Calculated properties

Q: What does HSE06+D3 give for C18H22Al2O4Se2 (P-1, no. 2) (pressure: 3 GPa)?
A: The calculated minimum direct band gap is 4.590 eV.

Q: What does HSE06@PBE give for B6As (R-3m)?
A: The calculated minimum direct band gap is 3.539 eV.
Experimentally, B6As (R-3m) has a smallest direct gap of 3.46 eV (film, room-temperature spectroscopic ellipsometry).

Q: What does r2SCAN give for CuAuBi2Te6 (Cm, no. 8) (+2.4% uniaxial deformation along [001], cell otherwise fixed)?
A: The calculated minimum direct band gap is 0.298 eV.

Q: What does HSE06+D3 give for W2SSe2Te (P3m1, no. 156) (+0.8% (0001) biaxial strain)?
A: The calculated minimum direct band gap is 1.162 eV, the E_strain is 1.799 meV per atom and the mean biaxial stress (tension positive) is 1.863 GPa.